DFT results

DD-PBE0 run on trigonal AlAs3Ga2 [No. 156] finished: calculated band gap E_g = 1.2 eV
HSE06+D3(BJ) run on trigonal Pt3Se4Te2 [No. 156], +0.8% uniaxial deformation along [11-20] finished: calculated band gap E_g = 0.0 eV
HLE17 run on trigonal F6MoSr [No. 149], ε_biax = -0.8% in the (11-20) plane finished: calculated band gap E_g = 0.8 eV
DFT-HSE06 run on cubic S4Tl3V [No. 217] finished: calculated band gap E_g = 2.9 eV [observed: optical gap = 1.8 eV (optical transmittance edge)]
HSE12s run on Y2GaAlN4 [P3m1] finished: calculated band gap E_g = 2.7 eV
HISS run on tetragonal AlCu4ScTiZn [No. 123] finished: calculated band gap E_g = 0.0 eV
M05 run on monoclinic O4PbSi [No. 13] finished: calculated band gap E_g = 3.4 eV
M06-SX run on rhombohedral GaRuSr2 [No. 160], ε_biax = +0.75% in the (0001) plane finished: calculated band gap E_g = 0.0 eV
DFT-HSE06 run on trigonal O6Os2Sr [No. 162] finished: calculated band gap E_g = 0.2 eV
TM run on monoclinic Cd2Rb2S4Sr [No. 12], ε_biax = -2% in the (001) plane finished: calculated band gap E_g = 1.9 eV
DFT-PBEsol run on Zn7P [Fm-3m] finished: calculated band gap E_g = 0.0 eV
PBEsol+DMFT run on rhombohedral AlLa2O6Ru [No. 148] finished: calculated band gap E_g = 0.7 eV
HISS run on trigonal AsGa2InN2 [No. 156] finished: calculated band gap E_g = 0.0 eV
HLE17 run on tetragonal BaS3 [No. 113], ε_biax = +1% in the (001) plane finished: calculated band gap E_g = 2.1 eV [observed: BaS3 (P-421m): band gap = 2.51 eV (nanostructure, diffuse reflectance)]
r2SCAN+rVV10 run on monoclinic GaIn3SSe3 [No. 8] finished: calculated band gap E_g = 1.0 eV
r2SCANh run on rhombohedral ordered AlAs0.5Sb0.5 [No. 160] finished: calculated band gap E_g = 1.3 eV
HSEsol run on tetragonal BaBiFSr [No. 129] finished: calculated band gap E_g = 1.3 eV
DFT-HSE06 run on trigonal Al2GaN4Sc [No. 156], under 6 GPa finished: calculated band gap E_g = 4.1 eV
optB86b-vdW run on triclinic AlI8InY2 [No. 2] finished: calculated band gap E_g = 0.8 eV
vdW-DF3-opt1 run on rhombohedral GaInSSe [No. 160], ε_biax = -3% in the (0001) plane finished: calculated band gap E_g = 0.9 eV
DFT-HSE06 run on monoclinic Ca2HfP4Zr [No. 10], lattice fixed to that of Sr2HfZrP4 finished: calculated band gap E_g = 0.0 eV
LC-ωPBE run on tetragonal ordered MgS0.2Se0.8 [No. 139] finished: calculated band gap E_g = 7.6 eV
DFT (LDA) run on cubic AlLa2Mg [No. 225], lattice fixed to that of MgY2Al finished: calculated band gap E_g = 0.0 eV
vdW-DF2 run on trigonal Pb2SSe2Sn [No. 164], ε_biax = -2% in the (10-10) plane finished: calculated band gap E_g = 0.3 eV